According to PBEsol+D3(BJ), C2H8MgN2O4S2 (space group P21/c, no. 14) (at 2 gigapascals) has a theoretical band gap of 4.18 eV.
At the HSE06 level, Pb4Sn3Te7 (space group R3m, no. 160) ((0001)-plane biaxial strain: -3.6%) shows a theoretical band gap of 0.00 eV.
At the HSE06 level, Sr2LaO3F (space group P4/nmm, no. 129) shows a theoretical band gap of 3.18 eV.
According to MN12-SX, VNbO5 (space group P4/nmm) (+1.5% uniaxial strain along [100], other dimensions held) has a theoretical band gap of 3.05 eV.
At the PBEsol level, lanthanum dicarbide (space group C2/m, no. 12) shows a theoretical band gap of 0.00 eV. When LaC2 (I4/mmm) is measured, the band gap is 0 eV (a metal, no gap).
At the rVV10 level, C12H12Cl4AuN2 (space group P-1, no. 2) (at 1.5 gigapascals) shows a theoretical band gap of 0.00 eV.
According to M08-SO, C5RuSe5 (space group C2/c, no. 15) (at 2 gigapascals) has a theoretical band gap of 3.65 eV.
According to SCAN0, Ag2ZnSiS4 (space group Pc, no. 7) has a theoretical band gap of 3.88 eV. When it is measured, the optical gap is 3.28 eV (at an unstated temperature, by diffuse reflectance spectroscopy).
At the WC level, YScGa6 (space group P4/mmm, no. 123) shows a theoretical band gap of 0.00 eV.
At the r2SCAN+rVV10 level, GeSe3 (space group P21/m, no. 11) (remark: doubtful: the gap is so narrow that the bands may be crossed or inverted) shows a theoretical band gap of 0.05 eV. As measured, GeSe3 (amorphous) has an optical gap of 2.04 eV (film, evaporated, as-deposited, Tauc plot).
At the HSE06@PBE level, ordered Zn0.5Cd0.5S0.25Se0.25Te0.5 (space group Amm2, no. 38) ((001) biaxial strain, ε_∥ = -2.4%, ε_⊥ = 0) shows a theoretical band gap of 1.40 eV.
At the HSE06 level, pyrochlore Bi2Sn2O7 (space group Fd-3m) (+2% biaxial strain in the (110) plane, other dimensions held) shows a theoretical band gap of 3.80 eV. Experimentally, unstrained Bi2Sn2O7 (phase not stated) has an optical gap of 2.75 eV (Tauc plot, hydrothermal powder, UV-vis diffuse reflectance).
At the HSE06 level, Cu6TaVTe8 (space group P-4m2, no. 115) ((110)-plane biaxial strain: +1%) shows a theoretical band gap of 1.49 eV.
At the TASK level, Sn2H2Cl4 (space group P21/c, no. 14) shows a theoretical band gap of 4.31 eV.
According to HSE06, Hf2W (space group C2/m, no. 12) has a theoretical band gap of 0.00 eV.
According to HSE06, barium hexafluoronickelate(IV) (space group R-3m, no. 166) has a theoretical band gap of 3.82 eV.
According to GAM, Co3CuAl3 (space group R3m) (+1.5% uniaxial strain along [0001]) has a theoretical band gap of 0.00 eV.
At the HSE06 level, Ba3GeAlSn2 (space group Imm2) shows a theoretical band gap of 0.00 eV.
According to HSE06, BaSnO3 (space group R-3) (at 15 GPa) has a theoretical band gap of 4.88 eV. In experiments on BaSnO3 (perovskite, Pm-3m) at ambient pressure, the band gap is 3.1 eV.
At the HSE06+D3 level, C14H14N4O4 (space group P-1, no. 2) ((100) biaxial strain, ε_∥ = +4.5%, ε_⊥ = 0) shows a theoretical band gap of 3.22 eV.
According to MN12-SX, MoRh (space group P4/mmm, no. 123) ((001)-plane biaxial strain: -1.6%) has a theoretical band gap of 0.00 eV. When unstrained MoRh (phase not stated) is measured, the band gap is 0 eV (a metal, no gap).
At the AM05 level, ordered In0.5Ga0.5P (space group P3m1, no. 156) ((0001)-plane biaxial strain: +1.5%) shows a theoretical band gap of 0.52 eV. In the lab, unstrained In0.5Ga0.5P (alloy, F-43m) shows a band gap of 1.9 eV (298 K, direct, random alloy (disordered Ga/In)).
According to HSE06+D3, SbH4Br (space group P4/nmm, no. 129) has a theoretical band gap of 4.40 eV.
According to HISS, FeIr3 (space group P63/mmc, no. 194) (at the lattice parameters of WIr3) has a theoretical band gap of 0.00 eV.